First-principles data

ferroelectric NaNO2 / HSEsol / G (polycrystalline average) 13.0 GPa / polycrystalline Young's modulus E 33.8 GPa / orientation-averaged Poisson's ratio 0.301 / c11 34.3 GPa / c12 21.1 GPa / c13 11.6 GPa
Ca3Cr2Si3O12 (space group Ia-3d) / HSEsol / G (polycrystalline average) 99.2 GPa / polycrystalline Young's modulus E 249 GPa / orientation-averaged Poisson's ratio 0.254 / c11 324 GPa / c12 91.1 GPa / c13 91.1 GPa [expt.: shear modulus = 92 GPa (uvarovite, garnet, single crystal, 298 K), C11 = 304 GPa (uvarovite, garnet, single crystal, 298 K), C12 = 91 GPa (uvarovite, garnet, single crystal, 298 K)]
rutile-type MnF2 / HSEsol / G (polycrystalline average) 31.1 GPa / polycrystalline Young's modulus E 84.4 GPa / orientation-averaged Poisson's ratio 0.358 / c11 112 GPa / c12 90.2 GPa / c13 80.4 GPa [expt.: shear modulus = 30 GPa (single crystal, Voigt-Reuss-Hill average of measured single-crystal constants), Poisson's ratio = 0.349 (rutile, 293 K, Hill average of single-crystal constants, pulse ultrasonic), C11 = 101.9 GPa (295 K, average of earlier room-temperature measurements), C12 = 81.6 GPa (rutile, single crystal, ultrasonic light diffraction), C13 = 70.9 GPa (rutile, single crystal, ultrasonic light diffraction)]
NaOsO3 (space group Pnma) / revTPSS / G (polycrystalline average) 91.5 GPa / polycrystalline Young's modulus E 229 GPa / orientation-averaged Poisson's ratio 0.252 / c11 275 GPa / c12 65.2 GPa / c13 139 GPa
rock-salt CrN (space group Fm-3m) / PBE+U / G (polycrystalline average) 175 GPa / polycrystalline Young's modulus E 423 GPa / orientation-averaged Poisson's ratio 0.206 / c11 533 GPa / c12 93.1 GPa / c13 93.1 GPa [expt.: Young's modulus = 400 GPa (298 K); CrN (Fm-3m): Poisson's ratio = 0.22 (film), C11 = 540 GPa (film, X-ray diffraction strain analysis of a polycrystalline coating)]
magnesite (MgCO3) / B3LYP / G (polycrystalline average) 66.8 GPa / polycrystalline Young's modulus E 167 GPa / orientation-averaged Poisson's ratio 0.246 / c11 252 GPa / c12 73.6 GPa / c13 53.7 GPa [expt.: shear modulus = 68 GPa (magnesite), Young's modulus = 169.7 GPa (magnesite), Poisson's ratio = 0.251 (calcite type, 298 K, Hill average of single-crystal stiffnesses, ultrasonic pulse), C11 = 259 GPa (ultrasonic), C12 = 75.6 GPa (magnesite, 298 K), C13 = 59.6 GPa (Brillouin spectroscopy)]
rock-salt AgBr (space group Fm-3m) / r2SCAN+rVV10 / G (polycrystalline average) 10.7 GPa / polycrystalline Young's modulus E 30.1 GPa / orientation-averaged Poisson's ratio 0.400 / c11 77.3 GPa / c12 36.8 GPa / c13 36.8 GPa [expt.: shear modulus = 9 GPa (rocksalt), Young's modulus = 25.3 GPa, Poisson's ratio = 0.401 (isotropic-solid value), C11 = 56.1 GPa (NaCl type, single crystal, 300 K, adiabatic), C12 = 32.8 GPa (rock salt, single crystal)]
rock-salt YbS / B3LYP / G (polycrystalline average) 42.2 GPa / polycrystalline Young's modulus E 101 GPa / orientation-averaged Poisson's ratio 0.192 / c11 126 GPa / c12 18.8 GPa / c13 18.8 GPa
Mg10Si3O14(OH)4 (space group Pnn2) / r2SCANh / G (polycrystalline average) 102 GPa / polycrystalline Young's modulus E 251 GPa / orientation-averaged Poisson's ratio 0.231 / c11 289 GPa / c12 71.1 GPa / c13 97.5 GPa [expt.: Mg10Si3O14(OH)4 (superhydrous B, Pnnm): shear modulus = 96.99 GPa (Hill average of single-crystal elastic constants), Poisson's ratio = 0.24 (Hill average of single-crystal elastic constants)]
KCN (space group Pmmn) / r2SCANh / G (polycrystalline average) 6.17 GPa / polycrystalline Young's modulus E 16.6 GPa / orientation-averaged Poisson's ratio 0.343
spinel CdCr2Se4 (space group Fd-3m) / vdW-DF-cx / G (polycrystalline average) 23.7 GPa / polycrystalline Young's modulus E 64.1 GPa / orientation-averaged Poisson's ratio 0.354 / c11 93.0 GPa / c12 63.5 GPa / c13 63.5 GPa
V2GeC (space group P63/mmc) / OFR2 / G (polycrystalline average) 107 GPa / polycrystalline Young's modulus E 272 GPa / orientation-averaged Poisson's ratio 0.272 / c11 300 GPa / c12 136 GPa / c13 152 GPa
C14 Laves phase TiCr2 / revPBE / G (polycrystalline average) 71.3 GPa / polycrystalline Young's modulus E 190 GPa / orientation-averaged Poisson's ratio 0.333 / c11 303 GPa / c12 131 GPa / c13 138 GPa
hausmannite (Mn3O4) / HSE06 hybrid DFT / G (polycrystalline average) 52.8 GPa / polycrystalline Young's modulus E 141 GPa / orientation-averaged Poisson's ratio 0.333 / c11 285 GPa / c12 81.7 GPa / c13 101 GPa
RbTi2(PO4)3 (space group R-3c) / MS2 / G (polycrystalline average) 62.4 GPa / polycrystalline Young's modulus E 161 GPa / orientation-averaged Poisson's ratio 0.287 / c11 178 GPa / c12 70.0 GPa / c13 108 GPa
CeB6 (space group Pm-3m) / DFT (PBEsol) / G (polycrystalline average) 121 GPa / polycrystalline Young's modulus E 297 GPa / orientation-averaged Poisson's ratio 0.223 / c11 503 GPa / c12 16.8 GPa / c13 16.8 GPa [expt.: C11 = 473 GPa (single crystal, 200 K, ultrasonic), C12 = 16 GPa (single crystal, 200 K, ultrasonic)]
MgO / BEEF-vdW / G (polycrystalline average) 118 GPa / polycrystalline Young's modulus E 279 GPa / orientation-averaged Poisson's ratio 0.185 / c11 264 GPa / c12 89.9 GPa / c13 89.9 GPa [expt.: shear modulus = 130.8 GPa, Young's modulus = 303.4 GPa (ceramic), Poisson's ratio = 0.18 (295 K, Voigt-Reuss-Hill average of measured elastic constants), C11 = 297.1 GPa (rocksalt, single crystal, Brillouin scattering), C12 = 95 GPa (periclase, single crystal)]
KF (space group Fm-3m) / BLYP / G (polycrystalline average) 16.7 GPa / polycrystalline Young's modulus E 41.9 GPa / orientation-averaged Poisson's ratio 0.252 / c11 56.8 GPa / c12 13.9 GPa / c13 13.9 GPa [expt.: shear modulus = 16.7 GPa (NaCl structure, polycrystal, 298 K, Voigt-Reuss-Hill average of single-crystal constants, from single-crystal elastic constants), Young's modulus = 41 GPa, Poisson's ratio = 0.28, C11 = 65.6 GPa (NaCl type, single crystal, 298 K), C12 = 14.6 GPa (NaCl type, single crystal, 298 K)]
Na2Mg(CO3)2 (space group R-3) / revTPSS / G (polycrystalline average) 37.6 GPa / polycrystalline Young's modulus E 94.6 GPa / orientation-averaged Poisson's ratio 0.259 / c11 171 GPa / c12 43.3 GPa / c13 25.7 GPa
chalcopyrite AgGaS2 (space group I-42d) / revPBE / G (polycrystalline average) 20.8 GPa / polycrystalline Young's modulus E 55.3 GPa / orientation-averaged Poisson's ratio 0.328 / c11 73.8 GPa / c12 44.3 GPa / c13 45.0 GPa [expt.: shear modulus = 19 GPa, Young's modulus = 52 GPa, Poisson's ratio = 0.37, C11 = 87.9 GPa (tetragonal, single crystal, 298 K), C12 = 58.4 GPa (tetragonal, single crystal, 298 K), C13 = 59.2 GPa (tetragonal, single crystal, 298 K)]
lillianite Pb3Bi2S6 / r2SCAN+rVV10 / G (polycrystalline average) 21.9 GPa / polycrystalline Young's modulus E 58.1 GPa / orientation-averaged Poisson's ratio 0.324 / c11 98.1 GPa / c12 41.8 GPa / c13 31.9 GPa
Nb2CAs MAX phase (space group P63/mmc) / optB86b-vdW / G (polycrystalline average) 126 GPa / polycrystalline Young's modulus E 315 GPa / orientation-averaged Poisson's ratio 0.254 / c11 342 GPa / c12 116 GPa / c13 166 GPa
delta-NbN / r2SCAN+rVV10 / G (polycrystalline average) 134 GPa / polycrystalline Young's modulus E 354 GPa / orientation-averaged Poisson's ratio 0.322 / c11 722 GPa / c12 136 GPa / c13 136 GPa [expt.: shear modulus = 165 GPa (Voigt average of elastic constants measured by neutron scattering), Young's modulus = 400 GPa (sound velocity), Poisson's ratio = 0.26 (sound velocity), C11 = 608 GPa (295 K, neutron scattering), C12 = 134 GPa (295 K, neutron scattering)]
B1 HfN / PBE0 / G (polycrystalline average) 169 GPa / polycrystalline Young's modulus E 425 GPa / orientation-averaged Poisson's ratio 0.255 / c11 626 GPa / c12 122 GPa / c13 122 GPa [expt.: shear modulus = 202 GPa (cubic), Young's modulus = 411 GPa (rock salt), Poisson's ratio = 0.25 (cubic), C11 = 679 GPa (rock salt), C12 = 119 GPa (295 K, neutron scattering)]
ferroselite (FeSe2) / DFT (PBEsol) / G (polycrystalline average) 103 GPa / polycrystalline Young's modulus E 249 GPa / orientation-averaged Poisson's ratio 0.201 / c11 243 GPa / c12 54.4 GPa / c13 101 GPa
Ba (space group Im-3m) / r2SCAN meta-GGA / G (polycrystalline average) 5.92 GPa / polycrystalline Young's modulus E 14.4 GPa / orientation-averaged Poisson's ratio 0.217 / c11 12.7 GPa / c12 6.4 GPa / c13 6.4 GPa [expt.: shear modulus = 4.8 GPa (bcc (A2), 298 K), Young's modulus = 12.7 GPa (293 K, low reliability), Poisson's ratio = 0.276 (bcc (A2)), C11 = 12.6 GPa (single crystal), C12 = 8 GPa (single crystal)]
antifluorite Na2S (space group Fm-3m) / HSE06 hybrid DFT / G (polycrystalline average) 19.3 GPa / polycrystalline Young's modulus E 47.7 GPa / orientation-averaged Poisson's ratio 0.237 / c11 57.3 GPa / c12 16.7 GPa / c13 16.7 GPa [expt.: C11 = 81.4 GPa (antifluorite), C12 = 33.4 GPa (antifluorite)]
δ3-MoN / rVV10 / G (polycrystalline average) 193 GPa / polycrystalline Young's modulus E 478 GPa / orientation-averaged Poisson's ratio 0.241 / c11 483 GPa / c12 162 GPa / c13 214 GPa [expt.: shear modulus = 190 GPa (ultrasonic sound velocities)]
fluorite-type SrF2 / PBE+D3 / G (polycrystalline average) 32.7 GPa / polycrystalline Young's modulus E 84.5 GPa / orientation-averaged Poisson's ratio 0.293 / c11 119 GPa / c12 42.3 GPa / c13 42.3 GPa [expt.: shear modulus = 34.6 GPa (fluorite, single crystal), Young's modulus = 90 GPa, Poisson's ratio = 0.29 (cubic, 293 K, polycrystal average from single-crystal data), C11 = 124 GPa (single crystal), C12 = 43.05 GPa (fluorite, single crystal, 300 K, ultrasonic)]
cubic Sc2O3 (space group Ia-3) / revTPSS / G (polycrystalline average) 81.7 GPa / polycrystalline Young's modulus E 212 GPa / orientation-averaged Poisson's ratio 0.297 / c11 272 GPa / c12 125 GPa / c13 125 GPa [expt.: shear modulus = 90 GPa (cubic, 293 K), Young's modulus = 241.24 GPa (ceramic, transparent, low porosity), Poisson's ratio = 0.288 (polycrystal, 99.8% dense, ultrasonic pulse-echo)]
Ca2CuO3 (space group Immm) / DFT-LDA / G (polycrystalline average) 75.8 GPa / polycrystalline Young's modulus E 192 GPa / orientation-averaged Poisson's ratio 0.267 / c11 202 GPa / c12 45.9 GPa / c13 59.0 GPa
CsMnBr3 (space group P63/mmc) / revPBE / G (polycrystalline average) 2.70 GPa / polycrystalline Young's modulus E 7.28 GPa / orientation-averaged Poisson's ratio 0.350 / c11 13.1 GPa / c12 4.9 GPa / c13 2.7 GPa